First-principles data

CoTeO3 (space group Pnma), (001) face, film 10.5 angstroms in thickness by HISS (remark: not the ground state) => net magnetic moment μ 0.60 μ_B/atom
Fe5Co6Si (space group Immm) by PBEsol => lowest zone-center optical phonon frequency (negative if imaginary) 117.4 cm^-1
MgNiSi (space group I4/mmm), neutral Si monovacancy, 30-atom supercell, referenced to the pure elements by LDA (remark: doubtful: it includes the strain energy of another functional's geometry) => E_form 1.77 eV
Hf4ZrTiN6 (space group P-1) by HSE06 => DOS near E_F (about ±0.4 eV) 0.284 states/eV per atom
In4NP2As (space group Pm), As-site Si, substitution level 1/4 by GAM (remark: doubtful: it includes the strain energy of another functional's geometry) => energy of substitution 1.55 eV
Pd7BiTe2 (space group I4/mmm), (100) face, film 4.3 angstroms in thickness by PBEsol => surface energy γ 0.89 J m-2
HgCd2 (space group I4/mmm), (001) face, film 13.0 angstroms in thickness by PBEsol => surface energy γ 0.86 J m-2
Na2LaO6I (space group R-3), O-site Cl, substitution level 1/18 by HSE06 => calculated widest band gap in the vicinity of the Fermi level 1.529 eV, calculated gap between the highest occupied and lowest unoccupied levels 1.529 eV, M_tot per cell 1 μ_B, largest atomic spin magnetic moment 0.165 μ_B
Pb4SSe2Te (space group R3m) by HSE03 => calculated electronic band gap 0.76 eV
WMoS4 (space group Cmm2), nanosheet, 3L by HSEsol => ionization potential (IP) 5.76 eV
2H-InAs by HSE06 => calculated electronic band gap 0.45 eV [measured: InAs (wurtzite, P63mc): band gap 0.44 eV (nanostructure, 300 K, polarized photocurrent spectroscopy)]
MoW2Mn6Si3 (space group C2/m) by HSE06 => DOS near E_F (about ±0.4 eV) 0.142 states/eV per atom, G_VRH 181.5 GPa, Hill-averaged Young's modulus 451.8 GPa, max. Γ phonon freq. (computed cell) 371.4 cm^-1, formation energy referenced to the P4/mmm phases of WMn2Si and MoMn2Si 0.740 meV/atom, Poisson's ratio (Voigt–Reuss–Hill average) 0.244
AgZn2AlSe4 (space group I-42m), (100) surface, 14.4 Å film by r2SCAN => conduction band minimum below the vacuum level 4.63 eV
MnRh2Ga (space group Fm-3m), Co substituting for Mn, 1 in 8 by r2SCAN => unit-cell edge length a 6.017 angstrom, mean dopant-site bond length (CN = 8) 2.571 angstrom, relative change in mean atomic volume -0.177 %
Ca2Zn4AlGe3 (space group P-4m2), neutral Ge monovacancy (4-fold site), 40-atom simulation cell by PBEsol => DOS near E_F (about ±0.4 eV) 0.229 states/eV per atom
CsNa2CuO2 (space group I4/mmm), neutral Na monovacancy, 30-atom supercell, referenced to the pure elements by PBEsol => E_form 1.75 eV
CsSnSb (space group C2/m), neutral Sn vacancy, 36-atom cell by r2SCAN => mean outward relaxation of the nearest neighbours around the defect -0.014 angstrom, largest atomic shift in the host crystal 0.351 angstrom
orthorhombic GdInO3, (001) face, film 8.3 angstroms in thickness by HSE06 => calculated electronic band gap 3.33 eV
Sr2Cu2CoO2S2 (space group I4/mmm), (100) face, film 3.8 angstroms in thickness by PBEsol => net magnetic moment μ 0.29 μ_B/atom
SrYPb6 (space group Fm-3m) by OFR2 => formation energy -0.38 eV per atom
VNbO4 (space group I41/a), (001) surface, 7.6 Å film by r2SCAN => average nearest-neighbour interatomic distance 1.889 angstrom, geometric slab thickness excluding atomic radii 7.018 angstrom, minimum interatomic distance 1.869 angstrom
ZrTaSn2S8 (space group P2/m), Sn-site In (site 2 of 2), substitution level 1/4 by r2SCAN (remark: doubtful: the average over energy may be far from the value at the Fermi level itself, and can even change the other way) => DOS near E_F (about ±0.4 eV) 0.316 states/eV per atom
RbKSc2As2O (space group I4mm), (100) face, film 4.3 angstroms in thickness by HSE06 => calculated electronic band gap 1.21 eV
NaPSe3 (space group P-1) by r2SCAN => calculated electronic band gap 1.49 eV
LiZnCl3 (space group Cmc21), nanosheet, 3L by LDA => conduction band minimum below the vacuum level 3.73 eV
Sc4PdZnGa2, (11-20) thin film, ~9 Å thick ({110} of the parent cubic lattice) by r2SCAN => DOS near E_F (about ±0.2 eV) 0.751 states/eV per atom
InGa3Se4, neutral Se monovacancy (site 2 of 4) in a sheet, 32-atom supercell, referenced to the pure elements by PBEsol => E_form 2.81 eV
SrMgPd2 (space group R-3m) by vdW-DF-C09 => DOS near E_F (about ±0.2 eV) 0.395 states/eV per atom, average electron speed at the Fermi level 6.130 10⁵ m/s
AlPSe3 (space group R3), sheet, 1 layer by LDA => direction-averaged hole mass m_h (harmonic mean) 0.333 m_0
Ta4CN (space group C2/m) by MACE-MPA-0 (machine-learned potential) => formation energy -0.73 eV per atom
TaMoRh8 (space group Cmmm) by PET-OMat-S (machine-learned potential) => mean atomic volume 14.6 Å3/atom
GaAl4AsSb4 (space group R3m), (11-20) face, film 6.4 angstroms in thickness by vdW-DF-cx => conduction band minimum below the vacuum level 4.91 eV